First-principles data

Calculations on rock-salt barium telluride in Fm3̄m with PET-OMat-S (machine-learned potential) yield a volume of 44.6 Å³ per atom. In experiments on BaTe (Fm-3m), the volume is 42.62 Å³/atom (diffraction).